We ran DFT-r2SCAN on CsTaS₃ (space group P6₃mc, no. 186) and found that its r2SCAN electronic dielectric constant is 5.50. We ran DFT-r2SCAN on Mn₃TiTe₄ (space group P3̄m1, no. 164) and found that its mean atomic volume is 24 Å³/atom. When monoclinic indium monoselenide is calculated with rev-vdW-DF2, the mean atomic volume is 27 Å³/atom. When Li₂Ni₇Si₃ (space group I4/mmm, no. 139) is calculated with DFT-r2SCAN, the theoretical density is 6.81 g/cm^3, the decomposition energy (negative if stable) is 19 meV per atom, the cohesive energy of the solid is 4.59 eV atom⁻¹ and the total DOS at the Fermi energy is 0.47 per eV per atom. We ran DFT-r2SCAN on KYbMn₂O₆ (space group Cmmm, no. 65) and found that its theoretical density is 6.64 g/cm^3, its decomposition energy (negative if stable) is 91 meV per atom and its cohesive energy of the solid is 4.97 eV atom⁻¹. We ran PBEsol+DMFT at 600 K on NaMnSbO₃ (space group P1̄, no. 2) (double counting: following, kelvin: 600) and found that its share of the density of states projected onto magnetic ions at the poorer gap edge in dynamical mean-field theory (0 if there is no gap or a wide band sets it) is 0.0 % and its DMFT average long-lived local moment per Mn atom is 4.8 μB. We ran DFT-r2SCAN on Rh₄Pt₄In₂P (space group P4/mmm, no. 123) and found that its theoretical density is 14.27 g/cm^3, its decomposition energy (negative if stable) is 58 meV per atom, its cohesive energy of the solid is 5.24 eV atom⁻¹ and its total DOS at the Fermi energy is 0.64 per eV per atom. We ran DFT-PBE on Ti₂VO₆ (space group P4₂/mnm, no. 136) and found that its total magnetic moment per atom is 0.1 Bohr magnetons per atom. We ran DFT-HSE06 on Rb₂AgTaSe₄ (space group Fddd, no. 70) and found that its calculated band gap Eg is 3.0 eV. We ran r²SCAN+D4 on Ti₂MoSbTe₆ (space group P3̄m1, no. 164) and found that its total magnetic moment per atom is 0.0 Bohr magnetons per atom. We ran DFT-PBE on Hf₄TiN₄Cl (space group P3̄m1, no. 164) and found that its mean atomic volume is 14 Å³/atom. When Li₅Sr₂Ga₁₂ (space group R3̄m, no. 166) is calculated with DFT-r2SCAN, the calculated band gap Eg is 0.0 eV. We ran r²SCAN+D4 on P₄S₃Br₂ (space group Pmn2₁, no. 31) and found that its total magnetic moment per atom is 0.0 Bohr magnetons per atom. We ran r²SCAN+rVV10 on NaIn4Br5 (space group Pmma) and found that its theoretical density is 4.81 g/cm^3, its decomposition energy (negative if stable) is 17 meV per atom and its cohesive energy of the solid is 2.85 eV atom⁻¹. Experimentally, Cs2AgBiCl6 (Fm-3m) has a volume of 31.43 Å³/atom (293 K, diffraction). We ran DFT-r2SCAN on Cs2AgBiCl6 double perovskite (space group Fm-3m) and found that its mean atomic volume is 32 Å³/atom. When Ca₂Mn₂AsBr₅ (space group P3̄m1, no. 164) is calculated with r²SCAN+U+rVV10, the mean atomic volume is 28 Å³/atom. When Ba2La2Ag3O8 (space group I4/mmm) is calculated with DFT-r2SCAN, the mean atomic volume is 16 Å³/atom. We ran DFT-r2SCAN on SrRu₃Ga₂ (space group P6/mmm, no. 191) and found that its total magnetic moment per atom is 0.5 Bohr magnetons per atom. We ran DFT-PBE on TiVOsSi (space group F4̄3m, no. 216) and found that its mean atomic volume is 14 Å³/atom. We ran DFT-r2SCAN on Sc₈Pt₃B₆ (space group Cmmm, no. 65) and found that its mean atomic volume is 14 Å³/atom. When CaCl2 (space group P-3m1) is calculated with r²SCAN+rVV10, the total magnetic moment per atom is 0.0 Bohr magnetons per atom. We ran DFT-r2SCAN on chromium mononitride (space group F4̄3m, no. 216) and found that its total magnetic moment per atom is 1.1 Bohr magnetons per atom. When SrLa2BeO5 (space group I4/mcm) is calculated with the learned potential PET-MAD, at its own relaxed structure and not DFT's, the mean atomic volume of the MLFF-optimized structure is 13.29 Å³/atom, the MLFF-predicted E_form after MLFF relaxation is -3.368 eV atom⁻¹ and the formation energy with respect to competing phases, with relaxations and energies from the same ML interatomic potential is 45 meV per atom. We ran DFT-PBE on tantalum monoxide (space group Pm3̄m, no. 221) and found that its total magnetic moment per atom is 0.0 Bohr magnetons per atom. We ran DFT-PBE on CrRh₂Te₄ (space group C2/m, no. 12) and found that its mean atomic volume is 23 Å³/atom. We ran DFT-r2SCAN on rock-salt holmium monoselenide and found that its modulus of rigidity (G) is 36 GPa and its modulus of elasticity is 95 GPa. When YSc4Si3 (space group Cmcm) is calculated with DFT-PBE, the theoretical density is 3.56 g/cm^3, the decomposition energy (negative if stable) is 4 meV per atom, the cohesive energy of the solid is 5.05 eV atom⁻¹ and the total DOS at the Fermi energy is 0.71 per eV per atom. When IrTe₆Br₃ (space group R3̄c, no. 167) is calculated with r²SCAN+rVV10, the ΔEf is -0.3 eV atom⁻¹. We ran DFT-r2SCAN on LiYCo₂Ni₂ (space group Imm2, no. 44) and found that its theoretical density is 6.60 g/cm^3, its decomposition energy (negative if stable) is 61 meV per atom, its cohesive energy of the solid is 4.20 eV atom⁻¹ and its total DOS at the Fermi energy is 0.54 per eV per atom. When Li₄In (space group C2/m, no. 12) is calculated with DFT-r2SCAN, the theoretical density is 2.56 g/cm^3, the decomposition energy (negative if stable) is 16 meV per atom, the cohesive energy of the solid is 1.98 eV atom⁻¹ and the total DOS at the Fermi energy is 0.35 per eV per atom. We ran DFT-r2SCAN on NaHfTaWO8 (space group I-4) and found that its total magnetic moment per atom is 0.0 Bohr magnetons per atom. When LuY₂BiO₆ (space group R3, no. 146) is calculated with DFT-HSE06, the total magnetic moment per atom is 0.0 Bohr magnetons per atom.